{"compound": "ScAlCO", "space_group": "P6_3mc, no. 186", "method": "SCAN", "volume [Å³/atom]": 11.6, "experiment": "ScAlCO (R-3m): volume = 11.55 Å³/atom (293 K, diffraction)"}
{"compound": "Au2NaAg5", "space_group": "Cmmm, no. 65", "method": "DFT-PBEsol", "density [g/cm³]": 11.62, "mean distance to the nearest neighbour [Å]": 2.869, "lattice constant a [Å]": 5.771, "lattice constant b [Å]": 8.185, "lattice constant c [Å]": 5.785, "mean distance from Ag to its 12 nearest neighbours [Å]": 2.889}